In experiments on NbAs (I41md), the volume is 17.39 Å³/atom (diffraction). Calculations on NbAs (P-6m2) with PET-OMAD-S (machine-learned potential) yield a volume of 17.1 Å³/atom. With GGA-PBEsol, we obtain for LaP5 (P21/m) (+1.5% biaxial strain in the (001) plane, other dimensions held) (remark: doubtful: this method may have relaxed the cell to another structure than the given one) a calculated band gap of 0.00 eV. Calculations on ordered Ge0.25Si0.75 (Cmcm) with GFN1-xTB (tight binding) yield a bulk modulus of 81 GPa. With SCAN, we obtain for KNCO (R3m) a calculated band gap of 4.85 eV. With PET-OMat-S (machine-learned potential), we obtain for a two-dimensional crystal of ordered In0.5Ga0.5Se (remark: without LO-TO splitting) a top optical phonon of 253 cm-1. Calculations on H4NF (P63mc) with r²SCAN+D4 yield a mean electron mass of 0.63 m_e. Measurements on MnCu2In (Fm-3m) find a saturation moment per atom of 1 μB (moment per Mn). With r²SCAN, we obtain for MnCu2In (Fm-3m) a net moment of 0.99 μB/atom. With LDA, we obtain for ScYO3 (R3c) (on the lattice of ScBiO3) a calculated smallest direct gap of 4.009 eV. Calculations on lithium gallium sulfide (P3m1) with MACE-MPA-0 (machine-learned potential) yield a shear modulus (Hill average) of 21.63 GPa, a Young's modulus (Hill average) of 55.85 GPa, an elastic constant C11 of 76.81 GPa, an elastic constant C12 of 35.42 GPa, an elastic constant C13 of 23.85 GPa and an elastic constant C33 of 81.93 GPa. As measured, Mo (bcc, Im-3m) at ambient pressure has a melting point of 2610 °C, or 2883 K (approximate). With GGA-PBEsol, we obtain for molybdenum (at 12 GPa) a density of states within about 0.2 eV of the Fermi level of 0.610 states/eV per atom, a mean Fermi velocity of 8.354 10⁵ m/s and a melting point of 3226 K. Calculations on SnGe2SeTe2 (Cm) with GGA-PBE yield a lattice constant a of 14.20 Å, a lattice constant b of 4.244 Å, a lattice constant c of 6.100 Å, a density of 5.865 g/cm³, a mean distance to the nearest neighbour of 2.822 Å and a β of the conventional cell of 112.9 °. Measurements on Y2O3 (Ia-3) find a band gap of 5.6 eV (approximate). With WC, we obtain for A-type yttrium(III) oxide a calculated band gap of 4.07 eV. With r²SCAN, we obtain for a two-dimensional crystal of germanium monotelluride a lowest optical phonon at the zone centre (negative if imaginary) of 61.04 cm⁻¹. Calculations on BaCuF4 (Cmc21) (-3% uniaxial strain along [001]) with PET-OMAD-S (machine-learned potential) yield an energy relative to the unstrained cell of 2.518 meV/atom and a uniaxial stress, positive in tension of -1.970 GPa. With SCAN, we obtain for a sheet of WMoS2Te2 an electron affinity of 3.91 eV. Calculations on ordered Sn0.125Si0.375Ge0.5 (Amm2) with GFN1-xTB (tight binding) yield a volume of 24.1 Å³/atom. Experimentally, SiO2 (C2/c) has a volume of 17.22 Å³/atom (diffraction). Calculations on silicon dioxide (C2/c) with GGA-PBE yield a volume of 15.6 Å³/atom. With PET-OMat-S (machine-learned potential), we obtain for CoFe (Pm-3m) a longitudinal speed of sound in a polycrystal of 5.843 km/s, a transverse speed of sound in a polycrystal of 3.078 km/s and an elastic Debye temperature of 454.1 K. With HSE06@PBE, we obtain for ordered Ba0.5Ca0.5ZrO3 (Pmm2) a calculated band gap of 5.20 eV. Calculations on Sr2SnTiO6 (Fm-3m) (at 10 GPa) with GGA-PBEsol (remark: doubtful) yield a mean electron mass of 2.90 m_e. With PET-OMat-S (machine-learned potential), we obtain for ordered CdSe0.4Te0.6 (I-4m2) (at 4 GPa) a volume of 30.9 Å³/atom. With PET-OMAD-S (machine-learned potential), we obtain for Ti5CN4 (R-3m) (+2% biaxial strain in the (0001) plane, other dimensions held) an energy relative to the unstrained cell of 14.28 meV/atom and a mean in-plane stress, positive in tension of 11.36 GPa. As measured, ScPt (Pm-3m) has a Debye temperature of 227 K (CsCl type, calorimetric, extrapolated to 0 K). With PET-OMAD-S (machine-learned potential), we obtain for B2 ScPt a longitudinal speed of sound in a polycrystal of 4.078 km/s, a transverse speed of sound in a polycrystal of 1.882 km/s and an elastic Debye temperature of 244.0 K. With PET-MAD-S 1.6 (machine-learned potential), we obtain for GaAlAsSb (R3m) (at 3 GPa) a volume of 24.7 Å³/atom. With GGA-PBEsol, we obtain for TaNb3P4 (C2) (-3% biaxial strain in the (001) plane) a longest distance from Nb to its first shell of neighbours of 2.541 Å and a strain normal to the (001) plane of 1.343 %. Calculations on cubic barium titanium oxide (-3% biaxial strain in the (110) plane) with SevenNet-0 (machine-learned potential) yield an energy relative to the unstrained cell of 26.11 meV/atom and a mean in-plane stress, positive in tension of -11.14 GPa. With PBE+SOC, we obtain for InGa3N2As2 (Pm) a density of states within about 0.2 eV of the Fermi level of 0.118 states/eV per atom. Experiment gives BiF3 (Fm-3m) a volume of 12.10 Å³/atom (295 K, diffraction). Calculations on BiF3 (Fm-3m) with GGA-PBEsol yield a volume of 11.6 Å³/atom. Calculations on RhCu2Al2 (R3m) with SevenNet-l3i5 (machine-learned potential) yield a volume of 13.8 Å³/atom. Calculations on ordered HgSe0.5Te0.5 (R-3m) (at 0.5 GPa) with GGA-PBE yield a lattice constant a of 4.205 Å, a lattice constant c of 20.75 Å, a density of 9.529 g/cm³, a mean distance to the nearest neighbour of 2.953 Å, a shortest distance from Se to its first shell of neighbours of 2.924 Å and a longest distance from Se to its first shell of neighbours of 2.924 Å. With GGA-PBE, we obtain for SrSnZr2O6 (P4/mmm) an energy of formation of -2.78 eV/atom. Experiment gives BN (hexagonal, AA' stacking, P63/mmc) a highest zone-centre phonon of 1366 cm⁻¹ (Raman spectroscopy). Calculations on BN (P-6m2) with r²SCAN+rVV10 (remark: without LO-TO splitting) yield a top optical phonon of 1367 cm-1.